compound; symmetry; system; method; remark; result; observed
CmS2; P21/m, #11; -; PBEsol; -; maximum site-projected spin moment 6.540 Bohr magnetons; -
MnSnGe; I4mm, #107; AFM ↑↓↑↓; LDA; -; maximum site-projected spin moment 1.494 Bohr magnetons; -
Nb2Re2Se5Te3; P3m1; -; HSE06; doubtful; maximum site-projected spin moment 0.910 Bohr magnetons; -
RbMnBi; P4/nmm, #129; -; rev-vdW-DF2; -; "maximum site-projected spin moment 3.892 Bohr magnetons; local orbital moment on the most magnetic species 0.114 Bohr magnetons"; ordered moment 4.24 μB (powder, for Mn, 4.2 K, neutron diffraction)
KOsF6; R-3, #148; -; DD-r2SCANH; -; "maximum site-projected spin moment 2.478 Bohr magnetons; median ħω of optical transitions 16.94 eV"; -
Ba2FeTaO6; P4/mmm, #123; -; HSE06; not the ground state; maximum site-projected spin moment 4.236 Bohr magnetons; -
CaVO2; C2/m, #12; -; LDA; -; maximum site-projected spin moment 1.775 Bohr magnetons; -
Mo2Re2S3Te5; P3m1, #156; P = 1.5 GPa; HSE03; -; maximum site-projected spin moment 0.777 Bohr magnetons; -
TiTaV2O6; R3, #146; -; r2SCAN; -; maximum site-projected spin moment 2.406 Bohr magnetons; -
C4H12Cl2CoN20; P4nc, #104; -; r2SCAN+rVV10; -; maximum site-projected spin moment 0.900 Bohr magnetons; -
LiFeHfSnO6; R3, #146; -; r2SCAN+rVV10; not the ground state; maximum site-projected spin moment 4.063 Bohr magnetons; -
NaPuCO5; P63/mmc; +3.6% biaxial strain in the (11-20) plane; LDA+U; -; maximum site-projected spin moment 2.388 Bohr magnetons; -
RhSeSO8; Cm, #8; P = 4 GPa; vdW-DF-C09; -; maximum site-projected spin moment 0.502 Bohr magnetons; -
ScHfCoZn; P4mm; spins alternating (001) planes; r2SCAN; doubtful; maximum site-projected spin moment 1.311 Bohr magnetons; -
NpNi2; R-3m, #166; +1.5% uniaxial strain parallel to [0001]; r2SCAN; doubtful: the result may have an error that comes from the set-up or the analysis; maximum site-projected spin moment 3.332 Bohr magnetons; -
Co5Ru4Ni; P3m1, #156; -; PBEsol; -; maximum site-projected spin moment 1.364 Bohr magnetons; -
Eu2H3Cl; P-3m1; +2.4% biaxial strain in the (0001) plane; GAM; -; "maximum site-projected spin moment 6.764 Bohr magnetons; E_strained − E_unstrained 4.769 meV atom⁻¹; mean in-plane stress σ_∥ (positive = tensile) 2.001 GPa"; -
Cr2OSBr2; Pmmn; -; rVV10; -; maximum site-projected spin moment 2.692 Bohr magnetons; -
HfZrMoTiO8; P222, #16; +1.6% uniaxial strain parallel to [010]; vdW-DF-cx; -; maximum site-projected spin moment 1.472 Bohr magnetons; -
Na2UF6; P321, #150; -; PBEsol+SOC; -; "maximum site-projected spin moment 1.566 Bohr magnetons; maximum absolute site-resolved orbital moment m_orb 2.876 Bohr magnetons"; -
SnReS2Se2; C2/m, #12; -; r2SCAN+rVV10; doubtful: differences from other cells or methods may come from unequal k-meshes, smearings or other settings; maximum site-projected spin moment 1.829 Bohr magnetons; -
SrMnSeO6; P312, #149; -; ωB97X; -; maximum site-projected spin moment 2.854 Bohr magnetons; -
MnNiSe2O8; P-3m1; -; MS2; not the ground state; maximum site-projected spin moment 4.593 Bohr magnetons; -
CdCoAl4O8; F-43m; -; HSE06; -; maximum site-projected spin moment 2.703 Bohr magnetons; -
Co2AlInO8; P-1; -; HSE06; -; maximum site-projected spin moment 0.613 Bohr magnetons; -
C10H24N2NiO6; C2; at 3 GPa; SCAN; -; maximum site-projected spin moment 1.673 Bohr magnetons; -
Pt2CoAl2; I4/mmm, #139; -; r2SCAN; -; maximum site-projected spin moment 1.972 Bohr magnetons; -
CsK2RhO2; I4/mmm, #139; +3% equibiaxial strain in (001), other strain components zero; PBEsol; -; "maximum site-projected spin moment 1.303 Bohr magnetons; E_strained − E_unstrained 7.377 meV atom⁻¹; mean in-plane stress σ_∥ (positive = tensile) 1.667 GPa"; -
VO2; Cmcm, #63; +1.5% equibiaxial strain in (001); HSE06; -; maximum site-projected spin moment 1.819 Bohr magnetons; -
NaTbSe2; R-3m, #166; -3% equibiaxial strain in (11-20); PBEsol; -; "maximum site-projected spin moment 5.759 Bohr magnetons; E_strained − E_unstrained 12.66 meV atom⁻¹; mean in-plane stress σ_∥ (positive = tensile) -2.758 GPa"; -
Sr2NiSeO6; I4/m, #87; -; r2SCAN+rVV10; not the ground state; maximum site-projected spin moment 1.675 Bohr magnetons; -
UAuSb2; P4/nmm, #129; +3% equibiaxial strain in (001); PBEsol; doubtful: the result may have an error that comes from the set-up or the analysis; maximum site-projected spin moment 2.175 Bohr magnetons; -